Computed values

At the PET-MAD-S 1.6 (machine-learned potential) level, In3Al3NSb5 (P3m1) shows an average volume per atom of 28.8 Å3/atom.
At the r2SCAN level, Tl4PbTe3 (I4/mcm) shows an average volume per atom of 33.4 Å3/atom. In experiments on Tl4PbTe3 (I4/mcm), the volume is 31.96 Å³/atom (diffraction).
At the LDA level, hexagonal PbTe<sub>2</sub>Zn (P6<sub>3</sub>mc) shows an average volume per atom of 31.9 Å3/atom.
According to PBEsol, tetragonal HfSe<sub>4</sub>Sn (P-4m2) (at 1.5 GPa) has an average volume per atom of 23.8 Å3/atom.
According to SevenNet-0 (machine-learned potential), orthorhombic GeO<sub>8</sub>Sn<sub>3</sub> (Immm) has an average volume per atom of 11.9 Å3/atom.
According to MACE-MPA-0 (machine-learned potential), ZrSi3O8 (C2) has an average volume per atom of 18.2 Å3/atom.
At the PBE level, tetragonal LaLiO<sub>6</sub>Ru<sub>2</sub> (P4/mmm) shows an average volume per atom of 12.1 Å3/atom.
According to r2SCAN, L12 Ir<sub>3</sub>Ta has an average volume per atom of 14.9 Å3/atom. When Ir3Ta (Pm-3m) is measured, the volume is 14.67 Å³/atom (diffraction).
At the MACE-MPA-0 (machine-learned potential) level, trigonal CoRu (P-3m1) shows an average volume per atom of 12.6 Å3/atom.
At the PBEsol level, PdNiSi2 (Pmm2) (-0.75% uniaxial strain along [001]) shows an average volume per atom of 12.7 Å3/atom.
According to PET-OMat-S (machine-learned potential), Ti3Co3GeSi2 (P-6) has an average volume per atom of 13.2 Å3/atom.
At the PBEsol level, trigonal C<sub>2</sub>SiTi (P3m1) (uniaxially strained by -2.4% along [11-20]) shows an average volume per atom of 11.5 Å3/atom.
At the PET-OMat-S (machine-learned potential) level, tetragonal BCa<sub>3</sub>N<sub>3</sub> (P4/mmm) (uniaxially strained by +1.5% along [100]) shows an average volume per atom of 15.0 Å3/atom. Measurements on unstrained BCa3N3 (P4/mmm) find a volume of 14.78 Å³/atom (diffraction).
At the r2SCAN level, cubic AlMoTi (F-43m) shows an average volume per atom of 18.8 Å3/atom.
According to r2SCAN, orthorhombic O<sub>9</sub>Pb<sub>3</sub>Ti<sub>2</sub>Zr (Cmmm) (at 3 GPa) has an average volume per atom of 12.8 Å3/atom.
According to PET-MAD-S 1.6 (machine-learned potential), hexagonal zinc(II) sulfide (ZnS) (P6<sub>3</sub>mc) (P = 12 GPa, initial space group P63mc) has an average volume per atom of 17.3 Å3/atom. Experiment gives ZnS (4-layer polytype, P63mc) at ambient pressure a volume of 19.81 Å³/atom (diffraction).